Computed values

PET-MAD-S 1.6 (machine-learned potential) run on CdZn4S5 (space group I-4m2), +2% biaxial strain in the (110) plane finished: V/N = 20.9 Å3/atom
MACE-MPA-0 (machine-learned potential) run on tetragonal Fe2PtNi9 (space group P4/mmm, #123) finished: second-order elastic constant C44 = 128.0 GPa, ν (Hill average) = 0.301, v_L (polycrystal) = 5.841 km/s, polycrystalline transverse sound velocity = 3.116 km/s, θ_D from the mean sound velocity = 458.7 K
GW (G0W0 from LDA) run on tetragonal YTaO4 (yttrium tantalate) (space group P-4m2, #115) finished: calculated E_g^dir = 4.277 eV; vs lab value: YTaO4 (C2/c): optical gap = 5.0 eV (single crystal, absorption edge from Tauc plots of polarized transmittance)
DFT-LDA run on CoCuAl5 (space group Cm), +0.5% biaxial strain in the (010) plane finished: D(E) averaged from about 0.2 eV below to about 0.2 eV above E_F = 0.447 states/eV per atom
GGA-PBE run on hexagonal Hf2Ti2AlN3 (space group P63/mmc, #194), +2% equibiaxial strain in (0001) finished: V/N = 13.0 Å3/atom
HSE06@PBE run on h-boron nitride, uniaxial [11-20] strain of +3%, laterally clamped finished: calculated energy band gap = 4.62 eV; vs lab value: unstrained BN (hexagonal, P63/mmc): band gap = 6.4 eV (approximate)
PBE+D3(BJ) run on 1T-HfSe2 (space group P-3m1) finished: calculated energy band gap = 0.27 eV; vs lab value: band gap = 1.13 eV (CdI2 type, indirect, optical absorption)
DFT-LDA run on trigonal GaInSb2 (space group P3m1, #156), -1% equibiaxial strain in (0001) finished: D(E) averaged from about 0.2 eV below to about 0.2 eV above E_F = 0.028 states/eV per atom, total energy per atom referenced to zero strain = 2.153 meV atom⁻¹, ⟨σ_∥⟩ (tension positive) = -1.120 GPa
GGA-PBE run on rhombohedral Zn7S6Se (space group R3m, #160) finished: V/N = 20.7 Å3/atom
CHGNet 0.3.0 (machine-learned potential) run on Sn6MgZnO8, free-standing 2D crystal, strained +2% along both in-plane axes finished: total energy per atom referenced to zero strain = 4.261 meV atom⁻¹, average in-plane stress σ_2D (+ tensile, − compressive) = 0.923 N/m
PBE+U run on AlFe3O6 (space group R3) (remark: doubtful) finished: electron effective mass = 4.29 m_e
GGA-PBE run on BaCaNb2O6 (space group P4/mmm), on the lattice of BaSrNb2O6 finished: mean nearest-neighbour distance = 2.211 Å, mean distance between the calcium site and the 12 closest atoms = 2.872 Å
GGA-PBE run on Zn4S3Te (space group Cm), at 6 GPa finished: maximum first-shell S–neighbour separation r_max = 2.359 Å, volume change = -8.037 %
revTPSS run on Sc3Ga3WO12 (space group R3) (remark: doubtful) finished: electron effective mass = 3.70 m_e
GGA-PBEsol run on SnSSe, free-standing 2D crystal, uniaxial strain of +2.4% parallel to the shortest primitive vector finished: electron effective mass = 0.34 m_e
GGA-PBEsol run on monoclinic In2GeSiO7 (space group Cm, #8), -2% strain applied along the [100] axis finished: V/N = 12.4 Å3/atom
PET-MAD-S 1.6 (machine-learned potential) run on cubic Mg3GaC (space group Pm-3m, #221) finished: G_H = 37.91 GPa, VRH Young's modulus = 96.78 GPa, second-order elastic constant C11 = 133.5 GPa, second-order elastic constant C12 = 41.44 GPa, second-order elastic constant C44 = 33.30 GPa, ν (Hill average) = 0.276
DFT-LDA run on rhombohedral GeSiN2 (space group R3m, #160), +1% equibiaxial strain in (0001) finished: calculated energy band gap = 1.73 eV
DFT-LDA run on hexagonal HfZrMn4 (space group P63mc, #186), spin-restricted (remark: doubtful: it includes the strain energy of another functional's geometry) finished: E − E_FM (FM-initialized reference) = -2.98 meV per Mn atom
MACE-MPA-0 (machine-learned potential) run on hexagonal ZrCo6Si6 (space group P6/mmm, #191) finished: B_0 = 202 GPa
GGA-PBE run on AlTaO4 (space group I41md) finished: V/N = 10.6 Å3/atom; vs lab value: AlTaO4 (C2/m): volume = 11.73 Å³/atom (diffraction)
GGA-PBE run on trigonal TiYO3 (space group P3m1, #156) finished: V/N = 12.1 Å3/atom; vs lab value: TiYO3 (Pnma): volume = 11.47 Å³/atom (127 K, diffraction)
DFT-LDA run on Y2NF2Br (space group P-6m2) finished: formation energy per atom = -3.03 eV/atom
GGA-PBE run on RbAu3S2 (space group C2/m), -0.75% uniaxial strain along [010] finished: V/N = 29.6 Å3/atom